First-principles data

rhombohedral dibismuth tritelluride was studied in PET-OMat-S+D3(BJ) (machine-learned potential) (remark: without LO-TO splitting), where its ω_max(Γ) equals 145 cm^-1. As measured, it has a highest zone-centre phonon of 132.1 cm⁻¹ (Raman).
D022 vanadium trialuminide was studied in PET-OMat-S (machine-learned potential) (remark: without LO-TO splitting), where its ω_max(Γ) equals 384 cm^-1.
Within MACE-MPA-0+D3(BJ) (machine-learned potential), Ba2AlTaO6 in Fm-3m (remark: without LO-TO splitting) is found to have an ω_max(Γ) of 762 cm^-1.
SrZnO2 in R-3m was studied in rigid-ion Morse (force field) (remark: doubtful: it relaxed to a cell whose proportions differ from the given one's by over 8%; without LO-TO splitting), where its ω_max(Γ) equals 792 cm^-1.
rhombohedral HgZn3SeTe3 in R3m was studied in Stillinger-Weber (force field) (remark: without LO-TO splitting), where its ω_max(Γ) equals 302 cm^-1.
hexagonal ScHf5 in P-62m was studied in PBEsol (remark: without LO-TO splitting), where its ω_max(Γ) equals 211 cm^-1.
trigonal YZr3Al8 in P3m1 was studied in PET-OMat-S (machine-learned potential) (remark: without LO-TO splitting), where its ω_max(Γ) equals 449 cm^-1.
monoclinic Hg4Se3Te in Cm was studied in r2SCAN (remark: without LO-TO splitting), where its ω_max(Γ) equals 167 cm^-1.
monoclinic BaSiSe3 in C2/m was studied in PBEsol (remark: without LO-TO splitting), where its ω_max(Γ) equals 460 cm^-1.
L12 Fe3Pt in Pm-3m (+1.2% biaxial strain in the (110) plane) was studied in HSE06 (remark: without LO-TO splitting), where its ω_max(Γ) equals 283 cm^-1.
monoclinic CsCdClBr2 in P21/m was studied in r2SCAN (remark: without LO-TO splitting), where its ω_max(Γ) equals 253 cm^-1.
orthorhombic Al2NP in Pmn21 (-1% biaxial strain in the (001) plane) was studied in r2SCAN (remark: without LO-TO splitting), where its ω_max(Γ) equals 657 cm^-1.
Within PET-MAD-S 1.6 (machine-learned potential), trigonal NaInHfF6 in P312 (remark: without LO-TO splitting) is found to have an ω_max(Γ) of 566 cm^-1.
Within LDA, Ba3AsBr3 in Pm-3m (remark: without LO-TO splitting) is found to have an ω_max(Γ) of 124 cm^-1.
tetragonal HfSnO4 in I-4m2 (+0.8% biaxial strain in the (110) plane) was studied in PBEsol (remark: without LO-TO splitting), where its ω_max(Γ) equals 708 cm^-1.
Within MACE-MPA-0 (machine-learned potential), rhombohedral NaLi4NBr2 in R-3m (remark: without LO-TO splitting) is found to have an ω_max(Γ) of 669 cm^-1.
trigonal CsKNaSb in P-3m1 (-4.5% uniaxial strain along [11-20], other dimensions held) was studied in r2SCAN (remark: without LO-TO splitting), where its ω_max(Γ) equals 169 cm^-1.
Within PET-OMAD-S (machine-learned potential), tetragonal YRh2Sn in I4/mmm (+3% shear strain between [110] and [001]) (remark: without LO-TO splitting) is found to have an ω_max(Γ) of 210 cm^-1.
Within r2SCAN, 4H-carborundum in P63mc (at 15 GPa) (remark: without LO-TO splitting) is found to have an ω_max(Γ) of 988 cm^-1. As measured, SiC (3C (zinc blende), F-43m) at ambient pressure has a highest zone-centre phonon of 797.5 cm⁻¹ (292 K, FTIR reflectance).
Within r2SCAN, orthorhombic Li2AgAuZrS4 in I222 (remark: without LO-TO splitting) is found to have an ω_max(Γ) of 384 cm^-1.
orthorhombic Ga2InAsSb2 in Imm2 (+4.5% uniaxial strain along [001]) was studied in N12 (remark: without LO-TO splitting), where its ω_max(Γ) equals 223 cm^-1.
zinc-blende magnesium telluride was studied in PBEsol (remark: without LO-TO splitting), where its ω_max(Γ) equals 239 cm^-1. Measurements on MgTe (phase not stated) find a zone-centre TO phonon of 235 cm⁻¹ (300 K, Raman spectroscopy).
Within r2SCAN, tetragonal TaMoRu4Pt2 in I4/mmm (remark: without LO-TO splitting) is found to have an ω_max(Γ) of 248 cm^-1.
monoclinic Nb3VO10 in Pm was studied in rVV10 (remark: without LO-TO splitting), where its ω_max(Γ) equals 954 cm^-1.
monoclinic Al2C3 in C2/m was studied in PBEsol (remark: doubtful: it relaxed to a cell whose proportions differ from the given one's by over 8%; without LO-TO splitting), where its ω_max(Γ) equals 1529 cm^-1.
cubic HgZn3S4 in P-43m was studied in r2SCAN (remark: without LO-TO splitting), where its ω_max(Γ) equals 318 cm^-1.
trigonal Th2NAsO in P3m1 was studied in r2SCAN+D3(BJ)-ATM (remark: without LO-TO splitting), where its ω_max(Γ) equals 492 cm^-1.
orthorhombic Cu2GeSTe2 in Imm2 (+3% uniaxial strain along [001], other dimensions held) was studied in r2SCAN (remark: without LO-TO splitting), where its ω_max(Γ) equals 267 cm^-1.
Within MACE-MPA-0 (machine-learned potential), tetragonal NbMoN in P4/nmm (+2% biaxial strain in the (001) plane, other dimensions held) (remark: without LO-TO splitting) is found to have an ω_max(Γ) of 434 cm^-1.
rhombohedral aluminium nitride in R3m (+1.6% uniaxial strain along [0001]) was studied in r2SCAN (remark: without LO-TO splitting), where its ω_max(Γ) equals 858 cm^-1. As measured, AlN (F-43m) has a highest zone-centre phonon of 646 cm⁻¹ (film, infrared spectroscopic ellipsometry).
trigonal CoPd2Si6 in P-3m1 was studied in PET-OMat-S (machine-learned potential) (remark: doubtful: it relaxed to a cell whose proportions differ from the given one's by over 8%; without LO-TO splitting), where its ω_max(Γ) equals 367 cm^-1.
Within r2SCAN, monoclinic Zn3Pb2SiP6 in C2 (remark: without LO-TO splitting) is found to have an ω_max(Γ) of 470 cm^-1.